Calculated properties

crystal	space group	system	lab value	theory	remark	calculated band gap [eV]
NdAlO₃	R3̄c, #167	-	-	HSE06	4f levels left out	5.75
Ca(N₃)₂	Fddd, #70	-	-	HSE06	-	4.76
chalcopyrite GaAs₀.₅P₀.₅	-	-	GaAs0.5P0.5 (alloy, F-43m): band gap = 2.05 eV	G0W0 with spin-orbit coupling	-	2.06
Ba₂Sr₂Cu₂MgScO₅TeSeF	P4/nmm, #129	-	-	HSE06+D3	-	2.46
LiBS₂	I4̄2d, #122	-	-	DD-RSH-CAM	-	3.96
InGaS₃	P3c1, #158	-	InGaS3 (P61): band gap = 2.73 eV (imaging spectroscopic ellipsometry)	HSE06	-	2.02
La₁₅Cu₁₆InO₁₆S₁₆	I4mm, #107	-	-	HSE06	-	1.58
BiScSnO₆	P321, #150	-	-	an optimally tuned hybrid with spin-orbit coupling	-	3.21
PbMgCl₆	P3̄1c, #163	-	-	r2SCAN	-	2.09
CaGe₂O₅	P1̄, #2	-	-	r2SCAN	-	4.16
NiMnF8	Imm2	-	-	r²SCAN+rVV10	-	0.85
Rh4Pd2Be5	I4mm	-	-	r2SCAN	-	0.00
PbCdZn₄BeIn₈Se₂₀	P1, #1	-	-	HSE06	-	1.29
Cu2CdO4	Fddd	-	-	HSE06	-	2.19
PtRhTe₃	P6₃mc, #186	-	-	HSE06	-	0.00
BaAu2SnSe4	Pban	-	-	HSE06	-	1.97
WFeAl₂Si₂	F222, #22	-	-	r2SCAN	-	1.00
Y₃Ni	Cmcm, #63	spin-paired calculation	Y3Ni (Pnma): band gap = 0 eV (metallic, no gap)	r2SCAN	-	0.00
ordered ZnSe₀.₈S₀.₂	R3m, #160	-	ZnSe0.8S0.2 (P63mc): band gap = 2.84 eV (nanostructure, UV-vis absorption edge)	HSE06	-	2.46
ordered In₀.₇₅Ga₁.₂₅O₃	Ia3̄d, #230	-	-	HSE06	-	3.39
Sr4AcAsSe4	P21/m	-	-	HSE06	-	1.46
HfSnS₃	Pnma, #62	-	-	r²SCAN+rVV10	-	0.92
Li2BiAsS4	P21	-	-	HSE06	-	2.30
SbO2(OH)	P-1	-	-	HSE06	-	3.66